| formula | symmetry | system | expt. | method | result |
|---|---|---|---|---|---|
| RhAu7 | Fm-3m | (211) surface | - | r2SCAN+rVV10 | γ_surf 1.53 J/m² |
| Ti3SiC2 | P63/mmc | - | band gap = 0 eV (a metal, no gap) | r2SCAN | theoretical E_g 0.00 eV |
| TiMo2C2 (titanium molybdenum carbide) | C2/c, no. 15 | - | - | r2SCAN | mean atomic volume 11.7 Å³/atom |
| AgHg2InSe4 | Cm | - | - | HSE06 | theoretical E_g 0.21 eV |